[PBEsol] ordered AlAs0.5Sb0.5 [P3m1], cell parameters taken from Ga2AsSb: calculated Eg (direct) = 0.423 eV
[r2SCAN+D4] Ga3AlP2As2 [Cm], +1.5% uniaxial strain along [001]: static εr = 12
[PBEsol] ZrTiMo2Si4 [Pmm2], +2% uniaxial strain along [001]: density of states within about 0.2 eV of the Fermi energy = 0.633 states/eV per atom
[LDA] Pt3PdSi4 [Pm], +0.75% biaxial strain in the (010) plane: density of states within about 0.2 eV of the Fermi energy = 0.238 states/eV per atom, E_strained − E_unstrained = 1.057 meV per atom, ⟨σ∥⟩ (tension positive) = 1.600 GPa
[PBEsol] ZrCeBa2O6 [P4/mmm], uniaxially strained by -1.2% along [110]: mean atomic volume = 16 Å³/atom
[r2SCAN] HfSTe, 2D sheet, both in-plane lattice constants changed by +1.5% (remark: doubtful): CBM depth below vacuum = 5.3 eV
[PET-OMat-S (machine-learned potential)] AlBNP [Pmm2] (remark: doubtful: it relaxed to a cell whose proportions differ from the given one's by over 8%): formation energy = -0.4 eV/atom
[PBEsol] CdZn6O7 [Imm2]: longest O bond length in the first coordination shell = 2.189 Å
[PET-OMat-S (machine-learned potential)] SnCd2S2Te [Imm2]: lowest zone-centre optic mode frequency (negative when imaginary) = -77.01 1/cm
[LDA] MgHgZnS3 [P3m1]: calculated band gap = 0.0 eV
[LDA] Sn2S2SeTe [P3m1], -1.5% uniaxial strain along [0001], other dimensions held: calculated band gap = 0.0 eV
[WC] Cd5ZnTe6 [P31m], +2% (0001) biaxial strain: calculated band gap = 0.8 eV
[LDA] W3Nb2C2N3 [Pm], +1% (010) biaxial strain: lattice parameter along the a axis = 5.074 Å, cell length b = 2.807 Å, lattice constant c = 7.747 Å, density = 12.79 g/cc, average distance from each atom to its closest neighbor = 2.184 Å, min. N–1NN distance = 2.165 Å
[MACE-MPA-0 (machine-learned potential)] NiPd2PtSi4 [Pm], +0.75% (001) biaxial strain: E_strained − E_unstrained = 1.064 meV per atom, ⟨σ∥⟩ (tension positive) = 1.586 GPa
[CHGNet 0.3.0 (machine-learned potential)] WSSe, 2D sheet, both in-plane lattice constants changed by +1.6%: lowest zone-centre optic mode frequency (negative when imaginary) = 156.4 1/cm
[LDA] Os [P6_3/mmc], +1% (11-20) biaxial strain: density of states within about 0.2 eV of the Fermi energy = 0.598 states/eV per atom, average Fermi velocity = 7.976 10⁵ m/s, E_strained − E_unstrained = 7.978 meV per atom, ⟨σ∥⟩ (tension positive) = 9.278 GPa
[PBE] Ge5C [I-4m2]: mean atomic volume = 20 Å³/atom
[PET-OMAD-S+D3(BJ) (machine-learned potential)] ordered In1.5Ga0.5S3 [R3]: modulus of rigidity (Hill average) = 27.82 GPa, E_VRH = 75.34 GPa, C11 = 138.5 GPa, C12 = 77.03 GPa, C13 = 57.27 GPa, C33 = 121.4 GPa
[WC] LiTaO3 [R-3c]: calculated Eg (direct) = 3.296 eV; vs expt.: LiTaO3 (R3c): smallest direct gap = 4.9 eV (298 K)
[r2SCAN] W5Ta [Cmmm], P = 3 GPa: density of states within about 0.2 eV of the Fermi energy = 0.373 states/eV per atom
[optB88-vdW] TiSnTe4 [P2/m]: formation energy = -0.4 eV/atom
[LDA] MoWSe2Te2 [P3m1]: electron effective mass = 0.45 m_0
[PBEsol] ordered Sn0.125Si0.875 [Pm]: mean atomic volume = 22 Å³/atom
[PBE] VCoSi [Pnma], -1% biaxial strain in the (001) plane: longest Co bond length in the first coordination shell = 2.275 Å, ε⊥ (normal to the (001) plane) = 0.772 %
[PBE] TiFe [Pm-3m], +3.6% biaxial strain in the (001) plane (remark: without LO-TO splitting): ω_max(Γ) = 213 1/cm
[LDA] YAlN2 [P-6m2] (remark: without LO-TO splitting): ω_max(Γ) = 669 1/cm
[HSE06@PBE] LuLaO3 [P3m1], uniaxially strained by +0.75% along [11-20] (remark: doubtful: the k-points may have missed a band edge, or a crossing of bands): calculated Eg (direct) = 6.405 eV; vs expt.: LuLaO3 (Pnma): optical gap = 5.6 eV (at an unstated temperature, on a single crystal)
[LDA] MoTiTe4, 2D sheet: density of states within about 0.2 eV of the Fermi energy = 0.644 states/eV per atom
[PBEsol] HfSnSiO6 [P2], uniaxially strained by -1% along [010]: mean atomic volume = 20 Å³/atom
[CHGNet 0.3.0 (machine-learned potential)] Na3As [P6_3/mmc]: bulk elastic modulus = 18 GPa; vs expt.: bulk modulus = 24.5 GPa (α)
[PBE] Co2MnO4 [I4_1/amd]: magnetic moment = 0.0 μB per atom; vs expt.: Co2MnO4 (spinel, Fd-3m): saturation moment per atom = 0.0057 μB
[MACE-MPA-0 (machine-learned potential)] Pb2NbSnO6 [P4/mmm]: mean atomic volume = 14 Å³/atom